MACE-MPA-0 (machine-learned potential) run on Nb2 O6 Sn1 Sr1 (P4/mmm, #123) (remark: without LO-TO splitting) finished: top optical phonon = 593 cm⁻¹
PET-OMat-S (machine-learned potential) run on Mg5 S3 Se2 (R3m, #160) (remark: without LO-TO splitting) finished: top optical phonon = 388 cm⁻¹
MACE-MPA-0 (machine-learned potential) run on Cd1 Te2 Zn1 (R3m, #160) (remark: without LO-TO splitting) finished: top optical phonon = 158 cm⁻¹
SevenNet-l3i5 (machine-learned potential) run on Al1 Ga4 In1 N6 (Cm, #8) (remark: without LO-TO splitting) finished: top optical phonon = 658 cm⁻¹
WC run on wurtzite BP (P63mc, #186) (remark: without LO-TO splitting) finished: top optical phonon = 806 cm⁻¹ [lab value: BP (zinc blende, F-43m): highest zone-centre phonon = 794 cm⁻¹ (300 K, Raman scattering)]
DFT (LDA) run on 1T-SnSe2 (P-3m1, #164) (remark: without LO-TO splitting) finished: top optical phonon = 241 cm⁻¹
DFT-PBEsol run on Ba2OsAlS6 (Fm-3m) (remark: without LO-TO splitting) finished: top optical phonon = 446 cm⁻¹
Stillinger-Weber (force field) run on Cd1 Hg1 Se1 Te1 (I-4m2, #119) (remark: without LO-TO splitting) finished: top optical phonon = 229 cm⁻¹
DFT-PBE run on Sc2AgSn (F-43m), on the lattice of Li2AgSn (remark: without LO-TO splitting) finished: top optical phonon = 230 cm⁻¹
GFN1-xTB (tight binding) run on As1 Ga6 N5 (R32, #155) (remark: without LO-TO splitting) finished: top optical phonon = 622 cm⁻¹
PBE+D3(BJ) run on tetragonal BiOCl (remark: without LO-TO splitting) finished: top optical phonon = 466 cm⁻¹
PET-OMat-S (machine-learned potential) run on Li2 O1 (Pn-3m, #224), at p = 2 GPa (remark: without LO-TO splitting) finished: top optical phonon = 772 cm⁻¹ [lab value: Li2 O1 (antifluorite, Fm-3m) at ambient pressure: highest zone-centre phonon = 520 cm⁻¹ (powder, Raman spectroscopy)]
SevenNet-l3i5 (machine-learned potential) run on Al1 S3 Y1 (Pm-3m, #221), at p = 2.5 GPa (remark: without LO-TO splitting) finished: top optical phonon = 436 cm⁻¹
MACE-MPA-0 (machine-learned potential) run on MgRuO3 (Pnma) (remark: without LO-TO splitting) finished: top optical phonon = 569 cm⁻¹
DFT-PBEsol run on KCdI3 (Pm-3m), at 2 GPa (remark: without LO-TO splitting) finished: top optical phonon = 152 cm⁻¹
DFT (LDA) run on Ga6 La1 (Pm-3m, #221) (remark: without LO-TO splitting) finished: top optical phonon = 413 cm⁻¹